Simulation summary

Hf$_2$ScRbO$_6$ (No. 123); MACE-MPA-0 (machine-learned potential) (remark: without LO-TO splitting); highest phonon wavenumber at q = 0 (without LO–TO splitting): 652 cm⁻¹
RhCo (No. 129); DFT (PBEsol); K$_0$: 251 GPa
Fe3B (I-42m), +3% biaxial strain in the (001) plane; DFT (PBEsol); strain perpendicular to the (001) plane: -1.883 %
InCoRuV (No. 99); DFT-LDA; computed band-gap energy: 0.00 eV
C12H30I4N2 (C2/m), at 3 GPa; SevenNet-0+D3(BJ) (machine-learned potential); atomic volume: 9.0 Å3/atom [lab value: C12H30I4N2 (C2/m) at ambient pressure: volume 11.72 Å³/atom (295 K, diffraction)]
BiY$_4$Sb$_3$ (No. 65), at 2 GPa; DFT (PBEsol); atomic volume: 28.2 Å3/atom
CuErGe (No. 194); r2SCAN meta-GGA; enthalpy of formation: -0.85 eV/atom
ZnAgY$_4$ (No. 123); DFT (PBEsol); atomic volume: 25.5 Å3/atom